DFT results

Crystal & Symmetry & System & Functional & Remark & Calculated electronic band gap [eV] & measured \\
\hline
WNb & Fd$\bar{3}$m, #227 & lattice parameters set to TaNb values & LDA (VWN) & - & 0.00 & - \\
ordered GaP$_{0.8}$Sb$_{0.2}$ & Imm2, #44 & lattice parameters set to In$_5$P$_4$Sb values & r2SCANh & - & 0.00 & - \\
InAl3As3Bi & P3m1 & - & rev-vdW-DF2 & - & 0.00 & - \\
OsSi4As4 & P1 & - & HSE06 & - & 2.02 & - \\
Cs$_2$LiRhBr$_6$ & P$\bar{3}$m1, #164 & - & MN15-L & - & 2.07 & - \\
SrPdRuGe$_2$ & I$\bar{4}$m2, #119 & lattice parameters set to SrNiRuGe$_2$ values & HISS & - & 0.00 & - \\
SrAlSn$_3$ & I4mm, #107 & - & HSE06 & - & 0.00 & - \\
Ti4CP2N & P-3m1 & - & mBEEF & - & 0.00 & - \\
HgZn3STe3 & P3m1 & - & HSE06 & - & 0.53 & - \\
LuFeO3 & R-3c & - & PBEsol & - & 0.00 & LuFeO3 (Pnma): optical gap = 2.06 eV (taking the gap as direct, at an unstated temperature, from a Tauc plot of absorbance, on a powder) \\
SrIn2O4 & Pnma & - & RS-DDH & - & 4.18 & band gap = 3.6 eV (tunnel structure) \\
Zr$_3$TiO & Pm$\bar{3}$m, #221 & - & AM05+SOC & - & 0.00 & - \\
YMnPb & P6$_3$/mmc, #194 & lattice parameters set to ScMnPb values & HSE06 & - & 0.00 & - \\
Al$_2$TeSe$_4$ & I4/m, #87 & uniaxial [110] strain of -3%, laterally clamped & SOGGA & doubtful: the k-points may have missed a band edge, or a crossing of bands & 1.42 & - \\
2H-WSe$_2$ & - & (0001) plane strained biaxially by +1.5% & rev-vdW-DF2 & - & 0.92 & unstrained WSe2 (P63/mmc): band gap = 1.25 eV (an indirect gap, at an unstated temperature) \\
ScGaAlN$_3$ & Imm2, #44 & uniaxial [010] strain of +1.5%, laterally clamped & SCAN+rVV10 & - & 2.09 & - \\
ScIr$_2$Al$_3$ & P6/mmm, #191 & lattice parameters set to YIr$_2$Al$_3$ values & HSEsol & - & 0.00 & - \\
HP-Bi$_2$O$_3$ & - & - & r2SCANh+SOC & - & 2.69 & Bi2O3 (α, monoclinic, P21/c): band gap = 2.8 eV \\
V$_3$Mo$_2$Rh & P4/mmm, #123 & - & HSEsol+SOC & - & 0.00 & - \\
Nb$_5$TiCN$_5$ & P3m1, #156 & - & HSE06 & - & 0.00 & - \\
ZrPtSSe3 & Pm & on the lattice of TiPtSSe3 & HSE12s & - & 0.49 & - \\
CaScTaAu$_2$ & I$\bar{4}$m2, #119 & lattice parameters set to CaScTaIr$_2$ values & HSE06 & - & 0.00 & - \\
NaIn$_2$I$_3$ & Immm, #71 & (010) plane strained biaxially by -4.5% & LDA (VWN) & - & 1.29 & - \\
KNaHgTe$_2$ & I$\bar{4}$m2, #119 & - & HSE12 & - & 1.12 & - \\
Rb2PdClF2Br & Amm2 & - & GW (G0W0 from r2SCAN) & - & 4.48 & - \\
Sc2GeS & P63/mmc & - & HSE06 & - & 0.00 & - \\
TiGe$_3$O$_8$ & P$\bar{4}$m2, #115 & - & HSE06 & - & 5.56 & - \\
TiZr$_2$V & F$\bar{4}$3m, #216 & - & PBEsol & - & 0.00 & - \\
In$_4$P$_2$AsSb & P3m1, #156 & (0001) plane strained biaxially by -2% & r2SCANh+SOC & - & 0.40 & - \\
D022 NbAl3 & I4/mmm & - & r2SCAN+rVV10 & - & 0.00 & NbAl3 (phase not stated): band gap = 0 eV (metallic, no gap) \\
Na$_3$InP$_2$ & Ibam, #72 & (001) plane strained biaxially by -1% & LDA & - & 0.70 & unstrained Na3InP2 (P21/c): band gap = 1.37 eV (powder, UV-Vis reflectance) \\
In4Co4BiSb3 & P-43m & +2% uniaxial strain along [110] & PBEsol+DMFT & - & 0.00 & - \\